First-principles data

Calculations on orthorhombic GeSc₂Se₂Te₂ in Imm2 with DFT-PBE yield a density of 5.109 g/cm^3, a mean NN distance of 2.724 Å, an a-axis length of 5.701 Å, a unit cell dimension b of 5.782 Å, a c-axis lattice parameter of 11.35 Å and an average distance from the Sc site to its first coordination shell of 2.823 Å.
With DFT-PBEsol, we obtain for tetragonal NaSn in P4/mmm a density of 4.671 g/cm^3, a mean NN distance of 3.180 Å, an a-axis length of 3.180 Å, a c-axis lattice parameter of 4.981 Å and a mean distance d_avg of the 12 nearest atoms from the Sn site of 3.297 Å.
With DFT-PBEsol, we obtain for AgCuSn2 in Pmm2 a density of 8.146 g/cm^3, a mean NN distance of 2.743 Å, an a-axis length of 3.199 Å, a unit cell dimension b of 4.224 Å, a c-axis lattice parameter of 6.169 Å and a mean distance d_avg of the 12 nearest atoms from the Sn site of 3.158 Å.
Calculations on NiAs-type RhBi in P6₃/mmc with DFT-PBE yield a density of 11.99 g/cm^3, a mean NN distance of 2.803 Å, an a-axis length of 4.177 Å, a c-axis lattice parameter of 5.717 Å and a mean distance d_avg of the 6 nearest atoms from the Bi site of 2.803 Å. When it is measured, the density is 12.65 g/cm³ (pycnometric) and a = 4.094, c = 5.663 Å (B8_1 (NiAs type)).
Calculations on rhombohedral Cu₆Sb₃As in R3̄m with DFT-r2SCAN yield a density of 6.846 g/cm^3, a mean NN distance of 2.439 Å, an a-axis length of 8.316 Å, a c-axis lattice parameter of 9.981 Å and a mean distance d_avg of the 8 nearest atoms from the Cu site of 2.728 Å.
Calculations on CoNi2Pt in P2/m with DFT-PBEsol yield a density of 13.10 g/cm^3, a mean NN distance of 2.542 Å, an a-axis length of 4.371 Å, a unit cell dimension b of 2.598 Å, a c-axis lattice parameter of 4.387 Å and a lattice parameter β (conventional cell) of 109.0 °.
With DFT-PBE, we obtain for Mg4SiGe3N8 in P1 a density of 3.811 g/cm^3, a mean NN distance of 1.887 Å, an a-axis length of 5.511 Å, a unit cell dimension b of 5.535 Å, a c-axis lattice parameter of 6.509 Å and a mean distance d_avg of the 4 nearest atoms from the Mg site of 2.091 Å.
Calculations on trigonal GeBi₂In₂Te₇ in P3̄m1 with rev-vdW-DF2 yield a density of 6.988 g/cm^3, a mean NN distance of 3.015 Å, an a-axis length of 4.336 Å, a c-axis lattice parameter of 23.55 Å and a mean distance d_avg of the 6 nearest atoms from the In site of 3.056 Å.
Calculations on tetragonal LaLuSc₂O₆ in P4/mmm with DFT-PBE yield a density of 6.316 g/cm^3, a mean NN distance of 2.182 Å, an a-axis length of 5.709 Å, a c-axis lattice parameter of 4.032 Å and a mean distance d_avg of the 6 nearest atoms from the Sc site of 2.018 Å.
With rVV10, we obtain for Sn5C4Ge in P3m1 a density of 6.208 g/cm^3, a mean NN distance of 2.275 Å, an a-axis length of 3.708 Å, a c-axis lattice parameter of 16.05 Å and an average distance from the Sn site to its first coordination shell of 2.251 Å.
With DFT-PBEsol, we obtain for trigonal SnCdZnO₃ in P3m1 a density of 6.294 g/cm^3, a mean NN distance of 2.104 Å, an a-axis length of 3.385 Å, a c-axis lattice parameter of 18.32 Å and a mean distance d_avg of the 4 nearest atoms from the Sn site of 2.304 Å.
With rev-vdW-DF2, we obtain for BSb in P63/mmc a density of 4.744 g/cm^3, a mean NN distance of 2.150 Å, an a-axis length of 3.724 Å and a mean distance d_avg of the 3 nearest atoms from the Sb site of 2.150 Å.
With DFT-PBE, we obtain for TaHfWC3 in I4mm a density of 14.15 g/cm^3, a mean NN distance of 2.229 Å, an a-axis length of 3.176 Å, a c-axis lattice parameter of 13.47 Å and a mean distance d_avg of the 6 nearest atoms from the Hf site of 2.258 Å.
With DFT-PBEsol, we obtain for trigonal In₃Al₃N₂As₄ in P3m1 a density of 4.999 g/cm^3, a mean NN distance of 2.285 Å, an a-axis length of 3.856 Å, a c-axis lattice parameter of 19.43 Å and a mean distance d_avg of the 4 nearest atoms from the As site of 2.490 Å.
Calculations on orthorhombic Ba₃Mg₂Hf₃Sb₁₀ in Amm2 with DFT-PBE yield a density of 7.211 g/cm^3, a mean NN distance of 3.004 Å, an a-axis length of 6.563 Å, a unit cell dimension b of 16.60 Å, a c-axis lattice parameter of 9.360 Å and an average distance from the Hf site to its first coordination shell of 3.221 Å.
Calculations on Ni2Si in Pnma with DFT-PBEsol yield a density of 7.585 g/cm^3, a mean NN distance of 2.300 Å, an a-axis length of 4.916 Å, a unit cell dimension b of 3.698 Å, a c-axis lattice parameter of 7.007 Å and a mean distance d_avg of the 13 nearest atoms from the Ni site of 2.520 Å. Experiment gives it a density of 7.4 g/cm³ (300 K) and a = 4.99, b = 3.72, c = 7.03 Å (diffraction, on the paper's own axes).
Calculations on tetragonal Sc₂BSi₂ in I4/mmm with DFT-PBE yield a density of 2.843 g/cm^3, a mean NN distance of 2.211 Å, an a-axis length of 3.815 Å, a c-axis lattice parameter of 12.59 Å and an average distance from the Si site to its first coordination shell of 1.911 Å.
With DFT-r2SCAN, we obtain for hexagonal germania in P6₄22 a density of 3.527 g/cm^3, a mean NN distance of 1.731 Å, an a-axis length of 5.373 Å, a c-axis lattice parameter of 5.910 Å and a mean distance d_avg of the 4 nearest atoms from the Ge site of 1.731 Å. In experiments on GeO2 (phase not stated), the density is 4.228 g/cm³ (298 K).
Calculations on rhombohedral AgAu₂Sn in R3m with DFT-PBEsol yield a density of 13.85 g/cm^3, a mean NN distance of 2.860 Å, an a-axis length of 4.712 Å, a c-axis lattice parameter of 23.22 Å and an average distance from the Au site to its first coordination shell of 3.052 Å.
With DFT-r2SCAN, we obtain for Bi3InSeTe5 in Cm a density of 7.030 g/cm^3, a mean NN distance of 2.973 Å, an a-axis length of 21.25 Å, a unit cell dimension b of 4.341 Å, a c-axis lattice parameter of 7.530 Å and a lattice parameter β (conventional cell) of 97.24 °.
Calculations on Rb2CdHfTe4 in P-6m2 with DFT-PBE yield a density of 4.695 g/cm^3, a mean NN distance of 3.000 Å, an a-axis length of 5.070 Å, a c-axis lattice parameter of 15.45 Å and an average distance from the Te site to its first coordination shell of 2.880 Å.
Calculations on orthorhombic In₂B₂N₃P in Pmm2 with rev-vdW-DF2 yield a density of 4.381 g/cm^3, a mean NN distance of 1.834 Å, an a-axis length of 3.449 Å, a unit cell dimension b of 6.372 Å, a c-axis lattice parameter of 5.592 Å and a mean distance d_avg of the 3 nearest atoms from the In site of 1.930 Å.
Calculations on hexagonal Pd₆GeSi₂ in P6̄2m with DFT-PBE yield a density of 9.561 g/cm^3, a mean NN distance of 2.498 Å, an a-axis length of 6.612 Å, a c-axis lattice parameter of 3.520 Å and an average distance from the Pd site to its first coordination shell of 2.751 Å.
Calculations on MoWS4 in P-6m2 with rev-vdW-DF2 yield a density of 6.304 g/cm^3, a mean NN distance of 2.413 Å, an a-axis length of 3.168 Å, a c-axis lattice parameter of 12.36 Å and a mean distance d_avg of the 6 nearest atoms from the W site of 2.416 Å.
Calculations on orthorhombic WTa₃O₈ in Pmmm with DFT-PBE yield a density of 9.980 g/cm^3, a mean NN distance of 2.022 Å, an a-axis length of 2.845 Å, a unit cell dimension b of 7.063 Å, a c-axis lattice parameter of 7.076 Å and a mean distance d_avg of the 6 nearest atoms from the Ta site of 2.060 Å.
Calculations on tetragonal Sr₂AsNbO₆ in P4/mmm with DFT-PBE yield a density of 5.356 g/cm^3, a mean NN distance of 2.159 Å, an a-axis length of 4.069 Å, a c-axis lattice parameter of 8.220 Å and a mean distance d_avg of the 6 nearest atoms from the As site of 2.074 Å.
With DFT-PBEsol, we obtain for trigonal AlSc₂N₃ in P3̄m1 a density of 4.296 g/cm^3, a mean NN distance of 2.155 Å, an a-axis length of 3.078 Å, a c-axis lattice parameter of 7.485 Å and a mean distance d_avg of the 6 nearest atoms from the Al site of 2.103 Å.
Calculations on cubic Li₆CaCl₈ in Fm3̄m with DFT-PBEsol yield a density of 2.180 g/cm^3, a mean NN distance of 2.595 Å, an a-axis length of 10.36 Å and a mean distance d_avg of the 6 nearest atoms from the Ca site of 2.645 Å.
With DFT-PBE, we obtain for orthorhombic YGa₂InN₄ in Pmm2 a density of 6.954 g/cm^3, a mean NN distance of 2.185 Å, an a-axis length of 3.187 Å, a unit cell dimension b of 4.704 Å, a c-axis lattice parameter of 6.358 Å and a mean distance d_avg of the 6 nearest atoms from the Ga site of 2.221 Å.
Calculations on trigonal NbTa₅C₆ in P3̄m1 with DFT-PBEsol yield a density of 13.49 g/cm^3, a mean NN distance of 2.218 Å, an a-axis length of 3.143 Å, a c-axis lattice parameter of 15.39 Å and a mean distance d_avg of the 6 nearest atoms from the Nb site of 2.231 Å.
With DFT-PBE, we obtain for cubic barium tin oxide in Pm3̄m ((110)-plane biaxial strain: +1.2%) a density of 6.823 g/cm^3, a mean NN distance of 2.264 Å, a shortest Sn–X distance (X in the first shell) of 2.093 Å, a maximum distance from Sn to its first-shell neighbors of 2.112 Å and a relative change in the (110) interplanar spacing of -0.681 %. Experimentally, unstrained BaSnO3 (cubic, Pm-3m) has a density of 7.24 g/cm³ (298 K).
With rev-vdW-DF2, we obtain for rhombohedral graphite (carbon) (initial space group R3̄m, form 2) a density of 2.286 g/cm^3, a mean NN distance of 1.424 Å, an a-axis length of 2.466 Å, a c-axis lattice parameter of 9.944 Å and a minimum C–neighbor distance d_min of 1.424 Å. Measurements on C (R-3m) find a = 2.461, c = 10.064 Å (graphite β, rhombohedral, 298 K). Measurements on C (fcc) find a density of 3.515 g/cm³.